1. TiNi2Al5 in P2/m: DFT-HSE06 near-Fermi-level density of states (DOS, window half-width ≈ 0.2 eV) 0.358 states/eV per atom
2. AlB2-type hafnium diboride, +3% uniaxial strain parallel to [0001]: TPSS volume per atom 10 Å3/atom [experiment: unstrained HfB2 (P6/mmm): volume 9.90 Å³/atom (diffraction)]
3. hexagonal K₂Cu in P6/mmm: AM05 enthalpy of formation 0.7 eV/atom
4. hexagonal Hf₆RhPb₂ in P6̄2m, uniaxial [0001] strain of +2%, laterally clamped: DFT-PBEsol (remark: doubtful) strain energy 3.935 meV/atom
5. hexagonal MnNiGe in P6₃/mmc: HISS magnetization M 1.4 μB/atom
6. Li2TlNbO4 in I-42m: GW (G0W0@PBEsol) calculated energy band gap 4.5 eV
7. trigonal Ni₃CuAl₂ in P3m1, biaxially strained by +1.2% in the (112̄0) plane: HISS near-Fermi-level density of states (DOS, window half-width ≈ 0.2 eV) 0.361 states/eV per atom, strain energy 2.946 meV/atom, mean in-plane stress σ∥ (positive = tensile) 3.129 GPa
8. tetragonal Hf₃TaNi₄ in P4/mmm: AM05 near-Fermi-level density of states (DOS, window half-width ≈ 0.2 eV) 1.007 states/eV per atom
9. orthorhombic Li₂ZnGeS₄ in Aem2: SevenNet-l3i5+D3(BJ) (machine-learned potential) isotropic aggregate VS 2.474 km s⁻¹, ΘD (elastic) 307.2 K
10. hexagonal MnNi₆Zn in P6̄m2, -1.2% uniaxial strain parallel to [11̄00]: MACE-MPA-0 (machine-learned potential) volume per atom 11 Å3/atom
11. triclinic C₁₄H₁₂Cl₆Si₂ in P1̄, biaxially strained by +1.5% in the (001) plane: B3LYP calculated smallest direct gap 5.633 eV
12. orthorhombic C₃H₃IO₂ in Cmce, at 1 gigapascals: rVV10 volume per atom 12 Å3/atom [experiment: C3H3IO2 (Cmce) at ambient pressure: volume 13.97 Å³/atom (213 K, diffraction)]
13. CdZn4O5 in I4/mmm, +2% biaxial strain in the (001) plane: DFT-HSE06 calculated smallest direct gap 2.902 eV
14. cubic NiRhPdGa in F4̄3m: DFT-PBEsol a-axis lattice constant 5.927 Å, mass density 10.77 g/cm3, average distance from each atom to its closest neighbor 2.566 Å, minimum first-shell coordination distance d_min of Pd 2.566 Å, largest Pd–ligand distance in the first coordination shell 2.566 Å
15. zinc aluminate spinel, -0.5% uniaxial strain parallel to [110]: rigid-ion Morse (force field) volume per atom 9 Å3/atom [experiment: unstrained ZnAl2O4 (Fd-3m): volume 9.46 Å³/atom (diffraction)]
16. triclinic AuCu₂GaS₄ in P1: DFT-HSE06 (remark: doubtful: it includes the strain energy of another functional's geometry) energy relative to the ordered I4̄2m structure 1.575 meV/atom
17. Rb2CaSe2O8 in R-3m, -2.25% biaxial strain in the (0001) plane, other dimensions held: DSH calculated smallest direct gap 8.661 eV
18. orthorhombic FeCoPtAu₅ in Pmm2: PET-OMat-S (machine-learned potential) lowest zone-center optical phonon frequency (negative if imaginary) 47.33 cm-1
19. tetragonal CsRb₂TcO₄ in I4̄: r²SCAN-L enthalpy of formation -1.7 eV/atom
20. monoclinic AgCu₂S₂O₁₀ in C2/m, -1% uniaxial strain parallel to [010]: DFT-r2SCAN volume per atom 12 Å3/atom
21. monoclinic ScCuV₂O₇ in C2: r²SCAN-L directionally averaged hole effective mass (harmonic mean) 3.602 m_0
22. tetragonal Sc₄In₃N₇ in I4/mmm, I4/mmm-type order, 57% pairs of dissimilar atoms: DFT-r2SCAN conduction-band effective mass 0.34 m_0
23. monoclinic Fe₃Ni₇ in C2/m, biaxially strained by +1.5% in the (001) plane: HSE03 calculated energy band gap 0.0 eV
24. orthorhombic Tl₂PdSe₂ in Immm: PET-OMAD-S (machine-learned potential) (remark: without LO-TO splitting) highest Γ-point phonon frequency 230 cm-1